Simulation summary

Na$_{6}$In$_{2}$As$_{3}$P (space group Cm) / LDA / volume 24 Å³ per atom
RuPt$_{3}$ (space group P4/mmm) / LDA / volume 14 Å³ per atom
VIr (space group Pm$\bar{3}$m) / r²SCAN / volume 14 Å³ per atom; vs experiment: VIr (P4/mmm): volume 14.00 Å³/atom (diffraction)
Cd$_{2}$SiS$_{4}$ (space group I$\bar{4}$2m), +2% uniaxial strain parallel to [100] / vdW-DF3-opt1 / volume 24 Å³ per atom
Li$_{2}$MgCl$_{2}$Br$_{2}$ (space group Cmmm) / r²SCAN / volume 22 Å³ per atom
CoB (space group Cmcm) / r²SCAN / volume 8 Å³ per atom; vs experiment: CoB (Pnma): volume 7.86 Å³/atom (diffraction)
Ti$_{2}$AuH$_{2}$ (space group I4/mmm) / PBEsol / volume 11 Å³ per atom
FeNi$_{2}$HgN (space group P4/mmm) / OFR2 / volume 11 Å³ per atom